Computed values

vdW-DF3-opt1 predicts that Pd2AuZn3 (space group P4/mmm) (+1% biaxial strain in the (001) plane) has a volume of 14.4 Å³/atom.

r2SCAN+D3(BJ)-ATM gives scheelite-type bismuth arsenate (-1.5% (110) biaxial strain) (remark: without LO-TO splitting) a highest optical phonon frequency at Γ of 822 cm⁻¹.

HSE predicts that wolframite-type nickel molybdate (space group #13) (-1.2% [100] uniaxial strain) (remark: not the ground state) has a lattice parameter a of 4.549 Å, a lattice parameter b of 5.716 Å, a unit-cell edge length c of 4.862 Å, a calculated density of 5.745 g cm⁻³, a ⟨dNN⟩ of 1.846 Å and a minimum first-shell coordination distance d_min of O of 1.769 Å.

vdW-DF3-opt1 predicts that Nb3Rh (space group #123) has an electronic density of states near the Fermi level (within about 0.2 eV) of 0.896 states/eV per atom, a mean Fermi speed of 3.823 10⁵ m/s and a ΔE relative to Pm-3n of 41.21 meV atom⁻¹.

PET-OMAD-S (machine-learned potential) gives InB4P4Sb (space group #82) a bulk modulus of 126 GPa.

r²SCAN gives zinc-blende aluminum phosphide (-1% [110] uniaxial strain) a computed VBM–CBM gap of 1.83 eV. Experimentally, unstrained AlP (F-43m) has a band gap of 2.45 eV (300 K, indirect).

mBEEF predicts that WMo2Si6 (space group #21) has a formation energy per atom of -0.31 eV/atom.

GGA-PBEsol predicts that Ca3AlN3 (space group P4/mmm) has a lowest zone-centre optic mode frequency (negative when imaginary) of 118.0 cm⁻¹.

LDA gives SnO2 (tin dioxide) (space group #62) (remark: doubtful: it includes the strain energy of another functional's geometry) a formation energy per atom of -1.86 eV/atom. As measured, SnO2 (rutile, P42/mnm) has a formation enthalpy of -138.8 kcal/mol.

optB88-vdW gives ordered RuGa0.5Al0.5 (space group #225) an electronic density of states near the Fermi level (within about 0.2 eV) of 0.862 states/eV per atom, a mean Fermi speed of 4.878 10⁵ m/s, a Drude plasma energy ħω_p averaged over directions of 6.974 eV and a (ρλ)_avg over directions of 6.066 10⁻¹⁶ Ω m².

HISS gives α-cristobalite germanium dioxide (+0.75% [100] uniaxial strain) a computed VBM–CBM gap of 6.82 eV. In experiments on unstrained GeO2 (amorphous), the optical gap is 5.63 eV.

HSE12s predicts that MgGaAl (space group I4mm) has a computed VBM–CBM gap of 0.00 eV.

r²SCAN gives ordered Cs0.5Rb0.5AlS2 (space group #5) (-2% [010] uniaxial strain) a computed minimum direct band gap of 4.000 eV.

r²SCAN gives In2BAl2N5 (space group #160) a volume of 11.5 Å³/atom.

r²SCAN gives ScAgSSe (space group Cm) (-2% biaxial strain in the (010) plane) a lattice parameter a of 6.551 Å, a lattice parameter b of 3.857 Å, a unit-cell edge length c of 6.463 Å, a calculated density of 5.392 g cm⁻³, a ⟨dNN⟩ of 2.616 Å and a minimum first-shell coordination distance d_min of Ag of 2.638 Å.

PET-OMat-S (machine-learned potential) gives CaVO3 (space group Cmcm) a lowest zone-centre optic mode frequency (negative when imaginary) of 67.84 cm⁻¹.

HSE predicts that cubic spinel cadmium indate has a formation energy per atom of -1.50 eV/atom.

CHGNet 0.3.0 (machine-learned potential) gives ordered Sr0.5Ca0.5La2InN (space group #139) (+2.4% [110] uniaxial strain) (remark: without LO-TO splitting) a highest optical phonon frequency at Γ of 299 cm⁻¹.

r²SCAN gives Ti2NiAu (space group #99) a computed VBM–CBM gap of 0.00 eV.

SG4 gives CdZn4Te5 (space group P3m1) a mh* (harmonic average over directions) of 0.291 m₀.

GFN1-xTB (tight binding) gives InN (indium nitride) (space group #216) (-1.6% (001) biaxial strain) (remark: without LO-TO splitting) a highest optical phonon frequency at Γ of 432 cm⁻¹. Measurements on InN (F-43m) find a highest zone-centre phonon of 457 cm⁻¹ (film, Raman scattering).

GGA-PBEsol predicts that Cu3O (space group #162) has an electronic density of states near the Fermi level (within about 0.4 eV) of 0.274 states/eV per atom and a Γ-point frequency of the computational cell's topmost phonon branch of 428.0 cm⁻¹.

PET-OMat-S (machine-learned potential) gives NbPdS2 (space group P-6m2) an elastic stiffness c44 of 18.37 GPa, a ν_VRH of 0.341, an aggregate compressional wave velocity VP of 4.874 km s⁻¹, a transverse sound velocity vt of the polycrystalline aggregate of 2.394 km s⁻¹ and a ΘD (elastic) of 303.3 K.

mBJ predicts that Cs2HgGeCl6 (space group #225) has a mh* (harmonic average over directions) of 0.575 m₀.

r²SCAN gives CaAgGa2Si (space group #44) a dimensionless electron–phonon coupling λel-ph of 0.361 and an electron mean free path (EMFP) at 300 K of 12.74 nm.

r²SCAN gives Hf2RuCu (space group #225) (+0.8% [110] uniaxial strain) a calculated density of 12.79 g cm⁻³, a ⟨dNN⟩ of 2.794 Å, a minimum first-shell coordination distance d_min of Hf of 2.793 Å, a maximum distance from Hf to its first-shell neighbors of 2.810 Å and an average strain perpendicular to the loading direction of -0.289 %.

r²SCAN predicts that MnPt5 (space group #65) (-1% (010) biaxial strain) has a maximum distance from Mn to its first-shell neighbors of 2.791 Å and a (010) out-of-plane strain of 1.218 %.

r²SCAN gives ordered Cd0.25Hg0.75Te (space group #25) a lattice parameter a of 4.648 Å, a lattice parameter b of 9.290 Å, a unit-cell edge length c of 6.566 Å, a calculated density of 7.172 g cm⁻³ and a ⟨dNN⟩ of 2.842 Å.

r²SCAN predicts that Sr2HfAlO6 (space group #225) has a volume of 12.3 Å³/atom.

r2SCAN+D3(BJ)-ATM+SOC predicts that Sc2Ag3 (space group I4/mmm) has a volume of 18.9 Å³/atom.

r²SCAN gives Ta2HfW3 (space group #65) a calculated density of 17.52 g cm⁻³, a ⟨dNN⟩ of 2.770 Å, a lattice parameter a of 3.250 Å, a lattice parameter b of 4.665 Å, a unit-cell edge length c of 13.65 Å and an average of the 8 shortest interatomic distances from the Hf site of 2.857 Å.

r²SCAN predicts that α′-Ag3In (space group #221) (-0.5% [111] uniaxial strain) has a computed VBM–CBM gap of 0.00 eV.